Experimentally, K3SbS4 (Cmc21) has a volume of 29.12 Å³/atom (diffraction). Calculations on K3SbS4 in I-43m (temperature: 300) with PET-MAD, anharmonic (SCPH), at 300 K, on a structure that the potential relaxed and DFT didn't yield a volume at 300 K by SCPH in a learned potential of 29.98 Å³ per atom.